LuBi₂O₄Cl in P4/mmm by r2SCAN → calculated direct band gap 2.043 eV
Li₄PdCdPb₂ in R3m by PET-OMAD-S (machine-learned potential) → bulk elastic modulus 46 GPa
LiInSe₂ in Pna2₁, -1% biaxial strain in the (010) plane by HSE06@PBE → calculated E_g 2.6 eV; vs measured: unstrained LiInSe2 (Pna21): band gap = 2.85 eV
FePtSi4 in R-3m, on the lattice of FeNiSi4 by r2SCAN → calculated E_g 0.0 eV
Li₆Ti₂CrF₁₈ in P3̄m1 by PBE+U → volume per atom 11 Å³/atom
pyrite PtP₂ by MACE-MPA-0 (machine-learned potential) → bulk elastic modulus 182 GPa
W₂Se₃S, isolated sheet, +1% biaxial strain in its plane by HSE06@PBE → valence band maximum below the vacuum level 5.4 eV
HfSnO₄ in Cmmm by PBE → volume per atom 13 Å³/atom
WSnSe4 in P-6m2 by LDA → density of states within about 0.2 eV of the Fermi energy 0.331 states/eV per atom
ScAlN₂ in P3m1 by PBEsol → second-order elastic constant C33 177.6 GPa, second-order elastic constant C44 72.36 GPa, Poisson's ratio (Hill) 0.330, longitudinal wave velocity of the polycrystalline aggregate 8.541 km s⁻¹, transverse wave speed c_T in a polycrystalline solid 4.298 km s⁻¹, θ_D^el 622.3 K
B2 RuTi in Pm3̄m by PBEsol → density of states within about 0.2 eV of the Fermi energy 0.254 states/eV per atom, Fermi-surface average of v_F 7.363 10⁵ m/s
PrOBr in P4/nmm by PBEsol → density 6.356 g/cm^3, average nearest-neighbor distance 2.598 Å, cell parameter a 3.932 Å, unit cell dimension c 8.003 Å, mean Pr-site bond distance (CN = 4) 2.301 Å; vs measured: a = 4.071, c = 7.487 Å
cubic AgTaO₃ by PBEsol → calculated direct band gap 2.126 eV
WMoSe6 in Cmmm by r2SCAN → calculated E_g 0.0 eV
ScTaO4 in P-4m2, at 7.5 GPa by LAK → hole conductivity effective mass (directional harmonic mean) 1.125 m_0
TaNbO5 in Pm, +2.4% biaxial strain in the (001) plane by PBEsol → volume per atom 14 Å³/atom
Ge₂CO₆ in C222, on the lattice of Si2CO6 by PBE (remark: doubtful) → hole conductivity effective mass (directional harmonic mean) 3.011 m_0
Be₂Zn₂STe₃ in Cm, +1% biaxial strain in the (001) plane by MACE-MPA-0 (machine-learned potential) → strain energy 1.344 meV/atom, average in-plane normal stress (+ tensile, − compressive) 0.907 GPa
MgHgZn₂Te₄ in P4̄m2 by MACE-MPA-0 (machine-learned potential) → G_Hill 15.65 GPa, modulus of elasticity (Hill average) 41.30 GPa, second-order elastic constant C11 64.57 GPa, second-order elastic constant C12 17.21 GPa, second-order elastic constant C13 31.86 GPa, second-order elastic constant C33 51.83 GPa
HgAs2O6 in P-31m, +1.5% biaxial strain in the (0001) plane by PBEsol → cell parameter a 4.980 Å, unit cell dimension c 4.936 Å, density 6.992 g/cm^3, average nearest-neighbor distance 1.923 Å, shortest center-to-vertex distance in the As coordination polyhedron 1.866 Å, longest As bond length in the first coordination shell 1.866 Å; vs measured: unstrained HgAs2O6 (P-31m): a = 4.85, c = 4.985 Å (293 K, diffraction)
Bi2FeAlO6 in C2/m by PET-OMat-S (machine-learned potential) → volume per atom 12 Å³/atom
ZrTi₂Zn₂Sn₂ in Fmmm by PET-MAD-S 1.6 (machine-learned potential) → lowest Γ-point phonon frequency excluding acoustic modes (imaginary reported as negative) 75.70 1/cm
Mg₂Cd₃Te₅ in R3m, +1% uniaxial strain along [0001] by PBEsol → average electron effective mass 0.10 m_0
Ba₂HfS₄ in I4/mmm by PET-OMat-S (machine-learned potential) → formation energy from the elements -1.9 eV atom⁻¹